Formula	Space group	System	Method	Remark	Result	measured
Ta₂VFe₃	R-3m	120-degree spin ordering	r2SCAN	doubtful	energy relative to the FM-initialized state 145.3 meV per Fe atom	-
La₃TaS₇	Cmcm	-	r2SCAN+rVV10	-	calculated bandgap 1.5 eV	-
RuCuC5N6O	I4mm	-	PBEsol+DMFT	-	largest screened d-shell local moment in the paramagnetic phase 0.740 μB; largest instantaneous d-electron local moment 1.474 μB	-
YAuSi	P6₃/mmc	-	HSE06	-	frequency of the lowest Γ-point optical mode (negative values denote imaginary frequencies) -46.18 cm^-1	-
Au₄Ag₄Ge	I4/mmm	lattice parameters set to Au₄Ag₄Sn values	r2SCAN	-	density of electronic states g(E) within roughly 0.2 eV on either side of the Fermi level 0.285 states/eV per atom	-
ordered Hg₀.₂₅Zn₀.₇₅S₀.₈₇₅Se₀.₁₂₅	P3m1	-	MACE-MPA-0 (machine-learned potential)	-	single-crystal elastic constant C44 20.27 GPa; Voigt-Reuss-Hill Poisson ratio ν_VRH 0.323; longitudinal wave velocity of the polycrystalline aggregate 4.259 km/s; isotropic aggregate V_S 2.177 km/s; Debye temperature (elastic) 258.3 K	-
UPdAs₂	P4/nmm	-	MS-B86bl	doubtful: it includes the strain energy of another functional's geometry	formation enthalpy -0.6 eV atom⁻¹	-
corundum-type In₂O₃	-	under +0.75% shear between [0001] and [1-100]	HSE06	-	calculated smallest direct gap 2.765 eV; ΔE vs. the undeformed cell 0.153 meV atom⁻¹; shear stress 0.502 GPa	unstrained In2O3 (cubic bixbyite, Ia-3): band gap 2.7 eV (single crystal, photoemission)
ZrIr₇	Fm-3m	-	r2SCAN	-	lattice parameter along the a axis 7.807 Å; crystal density 20.05 g/cm3; average nearest-neighbor distance ⟨d_NN⟩ 2.760 Å; shortest Zr–X distance (X in the first shell) 2.760 Å; d_max from Zr to its first coordination shell 2.760 Å	-
C₆H₁₈Si₂Po	C2/c	-	SG4	doubtful: it includes the strain energy of another functional's geometry	formation enthalpy -0.2 eV atom⁻¹	-
PrMnSi	P4/nmm	-	r2SCAN+SOC	4f moments left out	total magnetic moment per atom 0.6 μ_B/atom	-
CuTiNS	R-3m	-	PET-OMat-S (machine-learned potential)	-	formation enthalpy -0.9 eV atom⁻¹	-
NpTe₂	P4/nmm	-	mBEEF	-	density of electronic states g(E) within roughly 0.2 eV on either side of the Fermi level 1.444 states/eV per atom; spin polarisation of the electronic states near the Fermi level 90.04 %; highest spin magnetic moment among all atomic sites 4.023 μB	-
Ni₂AgCu₅	C2/m	ε_[001] = +1%, uniaxial	r2SCAN	-	d_max from Cu to its first coordination shell 2.672 Å; strain averaged over the two transverse directions -0.322 %	-
Mg₂MnCl₆	C2/m	spins antiparallel between neighbouring (110) planes	LDA	-	total magnetic moment per atom 0.0 μ_B/atom	-
Mn₃FePb₂F₁₂	C2	-	HSE06	-	highest spin magnetic moment among all atomic sites 4.467 μB	-